Computed values

crystal & space group & case & measured & theory & result \\
\hline
Ni3HgGa2 & P4/mmm & - & - & r²SCAN & ρ 10.93 g cm⁻³; mean NN distance 2.506 angstrom; unit-cell parameter a 2.918 angstrom; unit-cell parameter c 9.213 angstrom; average distance from Ga to its 8 nearest neighbors 2.470 angstrom \\
Fe$_2$Ni$_5$Pd$_5$ & Pmmm & SL with (m, n) = (1, 1) & - & r²SCAN & ρ 10.16 g cm⁻³; mean NN distance 2.566 angstrom; unit-cell parameter a 3.605 angstrom; b 3.787 angstrom; unit-cell parameter c 11.22 angstrom; average distance from Ni to its 12 nearest neighbors 2.621 angstrom \\
Sn4SSe3 & Pm & - & - & r2SCAN+rVV10 & ρ 5.781 g cm⁻³; mean NN distance 2.713 angstrom; unit-cell parameter a 4.551 angstrom; b 4.086 angstrom; unit-cell parameter c 11.49 angstrom; interaxial angle β in the conventional cell 90.12 deg \\
LaGdTa2O8 & P2 & 1 + 1 superlattice & - & GGA-PBEsol & ρ 8.359 g cm⁻³; mean NN distance 1.996 angstrom; unit-cell parameter a 5.225 angstrom; b 5.575 angstrom; unit-cell parameter c 5.401 angstrom; interaxial angle β in the conventional cell 97.05 deg \\
Cd$_2$NbZn & P4/mmm & - & - & GGA-PBEsol & ρ 9.063 g cm⁻³; mean NN distance 2.882 angstrom; unit-cell parameter a 4.076 angstrom; unit-cell parameter c 4.226 angstrom; average distance from Nb to its 12 nearest neighbors 2.918 angstrom \\
HfRuSc & Pmmm & SL with (m, n) = (1, 1) & - & r²SCAN & ρ 9.589 g cm⁻³; mean NN distance 2.828 angstrom; unit-cell parameter a 4.569 angstrom; b 4.588 angstrom; unit-cell parameter c 10.72 angstrom; average distance from Hf to its 8 nearest neighbors 2.978 angstrom \\
FePdNi4 & P-3m1 & 2 + 2 superlattice & - & GGA-PBEsol & ρ 9.676 g cm⁻³; mean NN distance 2.464 angstrom; unit-cell parameter a 2.537 angstrom; unit-cell parameter c 24.45 angstrom; average distance from Pd to its 12 nearest neighbors 2.576 angstrom; average distance from Fe to its 12 nearest neighbors 2.499 angstrom \\
Cu$_2$HfP$_2$SiSnZr & P$\bar{4}$m2 & SL with (m, n) = (2, 2) & - & r²SCAN & ρ 7.771 g cm⁻³; mean NN distance 2.554 angstrom; unit-cell parameter a 3.693 angstrom; unit-cell parameter c 18.98 angstrom; average distance from Hf to its 12 nearest neighbors 2.914 angstrom; average distance from Zr to its 12 nearest neighbors 2.936 angstrom \\
Ba$_2$BiH$_2$Mg$_2$Sb & P2$_1$/m & SL with (m, n) = (2, 2) & - & HSE & ρ 5.226 g cm⁻³; mean NN distance 2.789 angstrom; unit-cell parameter a 9.351 angstrom; b 4.677 angstrom; unit-cell parameter c 9.531 angstrom; interaxial angle β in the conventional cell 90.00 deg \\
AlGaSSeTe & Pc & SL with (m, n) = (2, 2) & - & HSE & ρ 3.854 g cm⁻³; mean NN distance 2.378 angstrom; unit-cell parameter a 8.112 angstrom; b 9.860 angstrom; unit-cell parameter c 7.257 angstrom; interaxial angle β in the conventional cell 95.26 deg \\
Hf4Ni & I4/mmm & - & - & r²SCAN & ρ 13.11 g cm⁻³; mean NN distance 2.887 angstrom; unit-cell parameter a 3.155 angstrom; unit-cell parameter c 19.66 angstrom; average distance from Ni to its 12 nearest neighbors 2.885 angstrom \\
GeNi$_2$SiZr & P4/mmm & SL with (m, n) = (2, 2) & - & r²SCAN & ρ 7.284 g cm⁻³; mean NN distance 2.396 angstrom; unit-cell parameter a 3.791 angstrom; unit-cell parameter c 9.814 angstrom; average distance from Si to its 5 nearest neighbors 2.262 angstrom; average distance from Ge to its 5 nearest neighbors 2.336 angstrom \\
TaNbPt2Se6Te2 & P3m1 & 2 + 2 superlattice & - & r2SCAN+D3(BJ) & ρ 8.263 g cm⁻³; mean NN distance 2.586 angstrom; unit-cell parameter a 3.652 angstrom; unit-cell parameter c 48.47 angstrom; average distance from Ta to its 6 nearest neighbors 2.703 angstrom; average distance from Nb to its 6 nearest neighbors 2.712 angstrom \\
Rh6CoNi & P4/mmm & 1 + 1 superlattice & - & GGA-PBEsol & ρ 11.85 g cm⁻³; mean NN distance 2.628 angstrom; unit-cell parameter a 5.265 angstrom; unit-cell parameter c 3.717 angstrom; average distance from Co to its 12 nearest neighbors 2.629 angstrom; average distance from Ni to its 12 nearest neighbors 2.633 angstrom \\
Ge$_5$Pb$_2$Si$_5$ & Pm & SL with (m, n) = (1, 1) & - & r²SCAN & ρ 5.280 g cm⁻³; mean NN distance 2.442 angstrom; unit-cell parameter a 7.101 angstrom; b 4.074 angstrom; unit-cell parameter c 9.980 angstrom; interaxial angle β in the conventional cell 90.32 deg \\
Na2SrCaSb2 & P-4m2 & 2 + 2 superlattice & - & HSE & ρ 3.276 g cm⁻³; mean NN distance 3.239 angstrom; unit-cell parameter a 5.308 angstrom; unit-cell parameter c 15.01 angstrom; average distance from Ca to its 4 nearest neighbors 3.215 angstrom; average distance from Sr to its 4 nearest neighbors 3.287 angstrom \\
Co$_3$Pt & Pm$\bar{3}$m & - & a = 3.664 Å & GGA-PBEsol & ρ 13.18 g cm⁻³; mean NN distance 2.549 angstrom; unit-cell parameter a 3.605 angstrom; average distance from Co to its 12 nearest neighbors 2.549 angstrom \\
Co$_4$Si & I4/m & - & - & GGA-PBEsol & ρ 8.544 g cm⁻³; mean NN distance 2.406 angstrom; unit-cell parameter a 5.429 angstrom; unit-cell parameter c 3.479 angstrom; average distance from Co to its 12 nearest neighbors 2.438 angstrom \\
AgBi$_2$HgSr$_2$ & P3m1 & SL with (m, n) = (1, 1) & - & GGA-PBEsol & ρ 8.397 g cm⁻³; mean NN distance 3.081 angstrom; unit-cell parameter a 5.009 angstrom; average distance from Ag to its 3 nearest neighbors 2.914 angstrom; average distance from Hg to its 3 nearest neighbors 3.006 angstrom \\
AlGaNiPtZr$_8$ & P422 & SL with (m, n) = (1, 1) & - & r²SCAN & ρ 7.463 g cm⁻³; mean NN distance 2.756 angstrom; unit-cell parameter a 6.707 angstrom; unit-cell parameter c 5.344 angstrom \\
AuPd$_4$ & Immm & - & - & GGA-PBEsol & ρ 13.76 g cm⁻³; mean NN distance 2.735 angstrom; unit-cell parameter a 2.778 angstrom; b 3.895 angstrom; unit-cell parameter c 13.89 angstrom; average distance from Pd to its 11 nearest neighbors 2.761 angstrom \\
Zr2Nb2AlGa & P4mm & 1 + 1 superlattice & - & r²SCAN & ρ 6.721 g cm⁻³; mean NN distance 2.791 angstrom; unit-cell parameter a 3.869 angstrom; unit-cell parameter c 7.676 angstrom; average distance from Ga to its 9 nearest neighbors 2.822 angstrom; average distance from Al to its 9 nearest neighbors 2.829 angstrom \\
LaCoInGaBi & Pmmm & 1 + 1 superlattice & - & r²SCAN & ρ 8.162 g cm⁻³; mean NN distance 2.636 angstrom; unit-cell parameter a 4.644 angstrom; b 5.086 angstrom; unit-cell parameter c 5.094 angstrom; average distance from In to its 2 nearest neighbors 2.543 angstrom \\
Nb$_4$S$_3$Se$_3$ & Pm & SL with (m, n) = (1, 1) & - & r²SCAN & ρ 6.011 g cm⁻³; mean NN distance 2.498 angstrom; unit-cell parameter a 6.422 angstrom; b 3.418 angstrom; unit-cell parameter c 9.145 angstrom; interaxial angle β in the conventional cell 104.1 deg \\
GeHfTi & P4/nbm & SL with (m, n) = (2, 2) & - & r²SCAN & ρ 9.334 g cm⁻³; mean NN distance 2.681 angstrom; unit-cell parameter a 6.406 angstrom; unit-cell parameter c 10.37 angstrom; average distance from Hf to its 15 nearest neighbors 3.142 angstrom; average distance from Ti to its 15 nearest neighbors 3.098 angstrom \\
InN$_2$Sc & Cmmm & SL with (m, n) = (1, 1) & - & HSE & ρ 5.004 g cm⁻³; mean NN distance 2.106 angstrom; unit-cell parameter a 8.358 angstrom; b 8.410 angstrom; unit-cell parameter c 3.546 angstrom; average distance from In to its 4 nearest neighbors 2.165 angstrom \\
Mo$_2$PSi & P2$_1$/c & SL with (m, n) = (2, 2) & - & r²SCAN & ρ 7.084 g cm⁻³; mean NN distance 2.479 angstrom; unit-cell parameter a 6.445 angstrom; b 6.437 angstrom; unit-cell parameter c 5.672 angstrom; interaxial angle β in the conventional cell 90.11 deg \\
PdPtAuZn & P4/mmm & 2 + 2 superlattice & - & r²SCAN & ρ 15.33 g cm⁻³; mean NN distance 2.760 angstrom; unit-cell parameter a 3.999 angstrom; unit-cell parameter c 15.28 angstrom; average distance from Pd to its 12 nearest neighbors 2.779 angstrom; average distance from Pt to its 12 nearest neighbors 2.793 angstrom \\
ZrSeHBr & R3m & - & - & HSE06+D3 & ρ 5.451 g cm⁻³; mean NN distance 2.393 angstrom; unit-cell parameter a 3.575 angstrom; unit-cell parameter c 20.73 angstrom; average distance from Zr to its 3 nearest neighbors 2.066 angstrom \\
Ag$_2$FeNiZn$_4$ & P4/mmm & - & - & GGA-PBEsol & ρ 9.103 g cm⁻³; mean NN distance 2.644 angstrom; unit-cell parameter a 5.450 angstrom; unit-cell parameter c 3.634 angstrom; average distance from Ag to its 12 nearest neighbors 2.674 angstrom \\
rocksalt lead(II) selenide & - & - & density 8.15 g/cm³ (300 K), a = 6.097 Å (rock salt, 1.2 K, neutron powder diffraction) & r²SCAN & ρ 8.059 g cm⁻³; mean NN distance 3.089 angstrom; unit-cell parameter a 6.179 angstrom; average distance from Se to its 6 nearest neighbors 3.089 angstrom \\
3R-AgO$_2$Sc & - & - & a = 3.211, c = 18.538 Å (3-layer polytype, powder) & HSE & ρ 5.540 g cm⁻³; mean NN distance 2.085 angstrom; unit-cell parameter a 3.217 angstrom; unit-cell parameter c 18.55 angstrom; average distance from Sc to its 6 nearest neighbors 2.117 angstrom \\